- Li4Cu2S3 in No. 13, ISPIN = 1: r2SCAN meta-GGA formation energy per atom -0.98 eV/atom
- Mg6Sn2Ge in No. 164: r2SCAN meta-GGA volume per atom 24.3 Å^3/atom
- ThHfSe4 in No. 13: r2SCAN+rVV10 volume per atom 29.2 Å^3/atom
- Ti2SnSb in No. 187: r2SCAN meta-GGA formation energy per atom -0.37 eV/atom
- quadruple perovskite LaCu3Fe4O12, double counting: fixed, kelvin: 600: PBEsol+DMFT at 600 K with a fixed double counting, paramagnetic largest screened local moment along one axis from paramagnetic DMFT 3.4 μ_B, largest instantaneous local magnetic moment along one axis from DMFT 3.63 μ_B
- PtTh2Cl2 in P-3m1: r2SCAN meta-GGA net magnetization 0.00 μ_B/atom
- Ni2Os(CN)6 in No. 162: DFT (PBEsol) largest atomic magnetic moment 1.40 μ_B, saturation magnetization 0.00 T, energy of the lowest non-ferromagnetic order relative to the ferromagnetic state -35 meV per magnetic atom
- Ca2(BH4)3H in No. 6: DFT (PBE) volume per atom 9.7 Å^3/atom
- RbKMnF6 in No. 216: r2SCAN+U computed band gap Eg 4.10 eV
- KU2O6 in No. 129: r2SCAN meta-GGA (remark: the magnetic order is undecided) net magnetization 0.00 μ_B/atom
- VCl3 in No. 167: r2SCAN+U+rVV10 volume per atom 20.9 Å^3/atom; vs experimental value: VCl3 (R-3): volume = 22.62 Å³/atom (diffraction)
- Sc6AmO12 in No. 148: r2SCAN meta-GGA volume per atom 11.8 Å^3/atom
- NaFe2F6 in No. 149: r2SCAN+U (remark: the magnetic order is undecided) largest atomic magnetic moment 4.08 μ_B, saturation magnetization 0.90 T, energy of the lowest non-ferromagnetic order relative to the ferromagnetic state 0.0 meV per magnetic atom
- LiNbF6 in No. 20: r2SCAN meta-GGA computed band gap Eg 5.96 eV
- Tl2HgO2 in No. 14: r2SCAN+rVV10 net magnetization 0.00 μ_B/atom
- Y2Th5O13 in P1: r2SCAN meta-GGA formation energy per atom -4.05 eV/atom
- Ba3SrF8 in No. 139: PBE0 computed band gap Eg 9.42 eV
- TaCoB in Pnma: r2SCAN meta-GGA volume per atom 10.8 Å^3/atom
- Fe3Si2Te6 in No. 163: r2SCAN meta-GGA volume per atom 26.3 Å^3/atom
- NaMnP2O7 in No. 5: r2SCAN+U ρ_calc 3.41 g/cm^3, energy relative to competing phases 35 meV per atom
- Sr2Pd3O8 in No. 12: DFT (PBE) net magnetization 0.00 μ_B/atom
- KCrSnO4 in No. 6: r2SCAN meta-GGA volume per atom 14.8 Å^3/atom
- Sr2BeP2 in No. 72: LAK formation energy per atom -1.05 eV/atom
- CsBeVS4 in No. 82: r2SCAN+rVV10 net magnetization 0.00 μ_B/atom